First-principles data

r2SCAN meta-GGA gives tetragonal Ca2LiNSr (P4/mmm) (at the lattice parameters of SrCa2AgN) a resistivity ρ at 300 K of 20.5 μΩ cm. PET-OMAD-S (machine-learned potential) predicts that rocksalt CdS (Fm-3m) (+1.5% [001] uniaxial strain) has an atomic volume of 19.9 Å³ per atom. When unstrained CdS (F-43m) is measured, the volume is 24.81 Å³/atom (diffraction). r2SCAN meta-GGA gives tetragonal AgAu2In2Sn (P-4m2) (under biaxial strain of -1.5% in the (001) plane) an electronic density of states near the Fermi level (within about 0.2 eV) of 0.334 states/eV per atom and a mean in-plane stress (negative in compression) of -0.598 GPa. optB88-vdW gives orthorhombic AuKO2 (Cmcm) an atomic volume of 19.1 Å³ per atom. When AuKO2 (Pmmm) is measured, the volume is 15.75 Å³/atom (diffraction). DFT (PBEsol) gives rhombohedral Al2CuTi (R3m) an electronic density of states near the Fermi level (within about 0.2 eV) of 0.413 states/eV per atom, a Voigt–Reuss–Hill shear modulus of 54.42 GPa, an E_VRH of 141.2 GPa, an elastic stiffness constant C11 of 182.9 GPa, an elastic stiffness constant C12 of 79.89 GPa and an elastic stiffness constant C13 of 66.47 GPa. DFT (PBEsol) predicts that rhombohedral ordered Cd0.75Zn0.25S0.5Te0.5 (R3m) (remark: without LO-TO splitting) has an ω_max(Γ) of 304 cm⁻¹. WC gives rhombohedral Li2RbSb (R3m) a calculated minimum direct band gap of 0.428 eV. DFT (PBEsol) gives Mg2Pb2SnS5 (R3m) (+1.2% uniaxial strain along [0001]) an atomic volume of 22.1 Å³ per atom. DFT-LDA gives rhombohedral Al2CuGa3O8 (R3m) an electronic density of states near the Fermi level (within about 0.4 eV) of 0.459 states/eV per atom. DFT (PBEsol) predicts that orthorhombic CGe2Si2Zr (Imm2) (under biaxial strain of -3% in the (100) plane) (remark: doubtful) has a strain energy per atom of 21.36 meV per atom. mBEEF predicts that orthorhombic Al3RhRu2 (Cmmm) has an electronic density of states near the Fermi level (within about 0.2 eV) of 0.583 states/eV per atom. PBEsol+DMFT gives orthorhombic B4Mn2Zr (Imm2) a largest paramagnetic-state d-shell local moment at long times of 2.092 Bohr magnetons and a maximum instantaneous local moment of a d shell of 2.667 Bohr magnetons. HSE06 hybrid DFT predicts that rhombohedral KRhSe2 (R3m) has an atomic volume of 22.9 Å³ per atom. AM05 predicts that MgZn3Se2Te2 (P3m1) (-3.6% biaxial strain in the (0001) plane) has a calculated electronic band gap of 0.56 eV. SevenNet-0 (machine-learned potential) predicts that Sn3NbGa2N2 (P3m1) (remark: without LO-TO splitting) has an ω_max(Γ) of 448 cm⁻¹. MACE-MPA-0+D3(BJ) (machine-learned potential) predicts that KIrTe2 (P63/mmc) has an elastic stiffness constant C44 of 23.59 GPa, a Poisson's ratio (Voigt–Reuss–Hill average) of 0.282, a longitudinal sound velocity vl (polycrystalline) of 3.406 km/s, a transverse acoustic velocity vT in polycrystalline form of 1.875 km/s and a θD from the mean sound velocity of 207.0 K. HSE06 hybrid DFT gives orthorhombic GaN3Sc2 (Immm) a calculated electronic band gap of 1.99 eV. DD-r2SCANH gives ClF (P21/c) a calculated minimum direct band gap of 6.954 eV. PET-MAD-S 1.6 (machine-learned potential) gives rhombohedral Ag2Br6CdSn (R3) an atomic volume of 29.5 Å³ per atom. MACE-MPA-0 (machine-learned potential) gives tetragonal CHf3N2Nb (I4mm) an elastic stiffness constant C44 of 120.6 GPa, a Poisson's ratio (Voigt–Reuss–Hill average) of 0.271, a longitudinal sound velocity vl (polycrystalline) of 5.814 km/s, a transverse acoustic velocity vT in polycrystalline form of 3.257 km/s and a θD from the mean sound velocity of 456.9 K. rSCAN predicts that orthorhombic AsB4PSb2 (Pmm2) (pressure: 6 GPa) has an atomic volume of 14.6 Å³ per atom. PET-OMat-S (machine-learned potential) predicts that rhombohedral In3N7Sc4 (R3m) has a formation energy from the elements of -0.99 eV per atom. DFT-LDA predicts that CsClF2 (Pnnm) has an atomic volume of 22.8 Å³ per atom. TM gives orthorhombic Fe3Ga (Immm) (+1% [010] uniaxial strain) a net magnetization of 1.78 μB per atom. PET-OMat-S (machine-learned potential) predicts that tetragonal ordered Sc3Cu2Al0.5In0.5 (I4/mmm) has an atomic volume of 18.5 Å³ per atom. DFT (PBEsol) predicts that AgPbBr3 (Pm) (+2.4% biaxial strain in the (001) plane, other dimensions held) has a calculated electronic band gap of 2.09 eV. vdW-DF-cx predicts that rhombohedral Al4In3P7 (R3m) (remark: doubtful: it includes the strain energy of another functional's geometry) has a formation energy from the elements of -0.40 eV per atom. PET-OMAD-S (machine-learned potential) predicts that rhombohedral LiScSe2 (R-3m) has an elastic stiffness constant C44 of 23.57 GPa, a Poisson's ratio (Voigt–Reuss–Hill average) of 0.237, a longitudinal sound velocity vl (polycrystalline) of 4.434 km/s, a transverse acoustic velocity vT in polycrystalline form of 2.603 km/s and a θD from the mean sound velocity of 317.2 K. r2SCAN meta-GGA gives rhombohedral Bi2CuO6Ru (R3) (remark: not the ground state; doubtful: this method may have relaxed the cell to another structure than the given one) a formation energy from the elements of -1.08 eV per atom. DFT (PBEsol) predicts that CaAl2B2O7 (R32) (at 8 GPa) has a lowest zone-center optical phonon frequency (negative if imaginary) of -86.42 cm⁻¹, a mean clamped-ion dielectric constant of 2.564, a directionally averaged long-wavelength refractive index of 1.601 and a birefringence Δn (ne − no) of -0.079. DFT (PBEsol) gives monoclinic GeSiTa (C2/c) an atomic volume of 15.1 Å³ per atom. PET-OMat-S (machine-learned potential) predicts that Co4HfNbSi4 (Cmmm) has a Voigt–Reuss–Hill shear modulus of 97.61 GPa, an E_VRH of 250.4 GPa, an ω_max(Γ) of the simulation cell of 516.3 cm⁻¹, a Co2HfSi2–Co2NbSi2 mixing energy (I4/mmm endmembers as reference) of -1.397 meV per atom, a Poisson's ratio (Voigt–Reuss–Hill average) of 0.283 and a longitudinal sound velocity vl (polycrystalline) of 6.412 km/s.